Simulation summary

We ran r2SCAN meta-GGA on In(SeO4)F (C2/m) (remark: has imaginary modes) and found that its electronic permittivity is 2.78, its refractive index is 1.67, its birefringence is 0.066, its reflectance below the gap is 0.063, its electronic polarisability is 9.33 Å³ per formula unit and its highest polar longitudinal frequency is 986 cm-1. We ran r2SCAN meta-GGA on 6H-perovskite Ba3MgSb2O9 and found that its electronic permittivity is 3.69, its ionic permittivity is 13.5, its refractive index is 1.92, its birefringence is 0.030, its reflectance below the gap is 0.099 and its electronic polarisability is 24.3 Å³ per formula unit. We ran r2SCAN meta-GGA on NaTmS2 (R-3m) and found that its electronic permittivity is 4.74, its ionic permittivity is 7.41, its refractive index is 2.18, its birefringence is 0.260, its reflectance below the gap is 0.137 and its electronic polarisability is 11.6 Å³ per formula unit. We ran HSE06 hybrid DFT on CsH3P2O7·H2O (P-1) and found that its electronic permittivity is 2.24, its refractive index is 1.50, its birefringence is 0.030, its reflectance below the gap is 0.040 and its electronic polarisability is 13.7 Å³ per formula unit. When TiNb2O7 (titanium niobate) (Cm) is calculated with HSE06 hybrid DFT, the electronic permittivity is 4.84, the refractive index is 2.20, the birefringence is 0.086, the reflectance below the gap is 0.141 and the electronic polarisability is 17.9 Å³ per formula unit. In the lab, TiNb2O7 (alloy, C2/m) shows a refractive index of 2.37 (at 589 nm, spectroscopic ellipsometry). When Ta2Pt3Se8 (Pbam) is calculated with r2SCAN meta-GGA, the electronic permittivity is 11.6, the ionic permittivity is 2.61, the refractive index is 3.41, the birefringence is 0.312, the reflectance below the gap is 0.299 and the electronic polarisability is 56.5 Å³ per formula unit. When NaNd2OsO6 (P21/c) is calculated with HSE06 hybrid DFT, the electronic permittivity is 4.39, the refractive index is 2.10, the birefringence is 0.059, the reflectance below the gap is 0.125 and the electronic polarisability is 16.5 Å³ per formula unit. We ran HSE06 hybrid DFT on K3B6O10Cl (R3m) and found that its electronic permittivity is 2.37, its refractive index is 1.54, its birefringence is 0.048, its reflectance below the gap is 0.045 and its electronic polarisability is 19.4 Å³ per formula unit. In experiments on it, the size of the birefringence is 0.0464 (single crystal, at 1064 nm, minimum deviation). When CaY3Ti4O12 (P1) is calculated with HSE06 hybrid DFT, the electronic permittivity is 4.95, the refractive index is 2.23, the birefringence is 0.069, the reflectance below the gap is 0.144 and the electronic polarisability is 31.4 Å³ per formula unit. When KBaPO4 (potassium barium orthophosphate) (Pnma) is calculated with r2SCAN meta-GGA, the electronic permittivity is 2.75, the ionic permittivity is 6.69, the refractive index is 1.66, the birefringence is 0.008, the reflectance below the gap is 0.061 and the electronic polarisability is 9.60 Å³ per formula unit. We ran HSE06 hybrid DFT on MgPdPt2O6 (Cmmm) and found that its electronic permittivity is 6.83, its refractive index is 2.61, its birefringence is 0.246, its reflectance below the gap is 0.199 and its electronic polarisability is 17.5 Å³ per formula unit. We ran r2SCAN meta-GGA on SrZnSnF6 (P312) (remark: has imaginary modes) and found that its electronic permittivity is 2.68, its refractive index is 1.64, its birefringence is 0.013, its reflectance below the gap is 0.058, its electronic polarisability is 12.5 Å³ per formula unit and its highest polar longitudinal frequency is 417 cm-1.